Computed values

When Al₄Ni₁₅V in P4/mmm, no. 123 is calculated with r²SCAN (remark: the magnetic order is undecided), the net moment is 0.1 μB per atom. We ran r²SCAN on Chevrel-phase Mo₆PbSe₈ and found that its net moment is 0.0 μB per atom. We ran r²SCAN on Li₂Te (lithium telluride) in P6₃/mmc, no. 194 and found that its net moment is 0.0 μB per atom. When CoGe₂Zr in Pbam, no. 55 is calculated with r²SCAN, the net moment is 0.0 μB per atom. When monoclinic gallium oxide is calculated with r²SCAN, the net moment is 0.0 μB per atom. When CoS₆Ta₃ in P6₃22, no. 182 is calculated with r²SCAN (remark: the magnetic order is undecided), the net moment is 0.0 μB per atom. When In₄Rb in I4/mmm, no. 139 is calculated with r²SCAN, the net moment is 0.0 μB per atom. We ran r²SCAN on LaMn₂Si₂ in I4/mmm, no. 139 and found that its net moment is 0.0 μB per atom. In the lab, it shows a net moment of 0.688 μB/atom (give or take 0.08, the ferromagnetic component of a canted order, at 3 K, by neutron diffraction, on a powder). We ran r²SCAN on SrPd3O6 in Cmmm and found that its net moment is 0.0 μB per atom. When CaIrSi₂ in Cmcm, no. 63 is calculated with r²SCAN, the net moment is 0.0 μB per atom. When RaMo2TeO9 in P21 is calculated with r²SCAN, the net moment is 0.0 μB per atom. We ran r²SCAN on Al₂Ir₃Ti₃ in R3m, no. 160 and found that its net moment is 0.0 μB per atom. When Co₂GaNd₂ in Immm, no. 71 is calculated with r²SCAN (remark: 4f moments left out), the net moment is 0.5 μB per atom. When Be₅Pd in F-43m, no. 216 is calculated with r²SCAN, the net moment is 0.0 μB per atom. We ran vdW-DF-cx on BrNdOs in P-3m1, no. 164 (remark: 4f moments left out) and found that its net moment is 0.0 μB per atom. We ran r2SCAN+U on orthorhombic Gd₂O₅Ti (remark: the magnetic order is undecided) and found that its net moment is 0.0 μB per atom.